Computed values

PBE+D3(BJ) gives PbF4 (space group I4/mmm) (at 4 GPa) a computed band gap of 1.93 eV.
PBEsol predicts that a two-dimensional (2D) nanosheet of Cr3CoS4Br4 (ε = +2.4% along the shortest lattice translation, zero transverse strain) has a mean distance to the nearest neighbour of 2.346 Å, a height between the outermost atoms of 5.525 Å, a shortest distance from Br to its first shell of neighbours of 2.402 Å and a longest distance from Br to its first shell of neighbours of 2.488 Å.
PBEsol predicts that In2Ga3AlP6 (space group No. 8) (+1.6% equibiaxial strain in (100), other strain components zero) has a hole mass (harmonic mean over directions) of 0.232 m_e, an energy relative to the unstrained cell of 6.107 meV/atom and a mean in-plane stress, positive in tension of 2.814 GPa.
r2SCAN gives Sr2ZrSnO6 (space group No. 225) an energy relative to the P4/mbm structure of 15.79 meV/atom.
rev-vdW-DF2 gives HfSiCSn (space group No. 160) a density of states within about 0.2 eV of the Fermi level of 0.550 states/eV per atom and a mean Fermi velocity of 3.598 10⁵ m/s.
When Pd (Fm-3m) is measured, the volume is 14.71 Å³/atom (diffraction). PBE predicts that hcp Pd (space group P63/mmc) has a volume of 15.4 Å³ per atom.
SCAN predicts that BaCaRu2O6 (space group No. 121) (using the SrCaRu2O6 cell parameters) has a magnetic moment of 0.00 μB per atom.
PBEsol predicts that TiVFe2 (space group No. 123) (uniaxial [001] strain of +2.4%) has a density of states within about 0.2 eV of the Fermi level of 0.908 states/eV per atom, a mean Fermi velocity of 2.537 10⁵ m/s, a spin polarisation near the Fermi level of 55.30 %, a largest spin moment on one atom of 0.529 μB, an energy relative to the unstrained cell of 4.011 meV/atom and a uniaxial stress, positive in tension of 4.638 GPa.
LDA predicts that MnFePdNi (space group Pmm2) (remark: doubtful) has a volume of 11.6 Å³ per atom.
TPSS predicts that Ge4SSe7 (space group No. 6) has a density of states within about 0.4 eV of the Fermi level of 0.234 states/eV per atom.
r2SCAN gives InGaTeSe (space group No. 10) (uniaxial [001] strain of -1.6%) a lattice constant a of 7.186 Å, a lattice constant b of 4.210 Å, a lattice constant c of 10.17 Å, a density of 6.332 g/cm³, a mean distance to the nearest neighbour of 2.889 Å and a shortest distance from Se to its first shell of neighbours of 2.856 Å.
PBE predicts that TaVMoSi6 (space group P2) (+1.2% biaxial strain in the (001) plane) has a density of states within about 0.2 eV of the Fermi level of 0.430 states/eV per atom, an energy relative to the unstrained cell of 5.336 meV/atom and a mean in-plane stress, positive in tension of 5.109 GPa.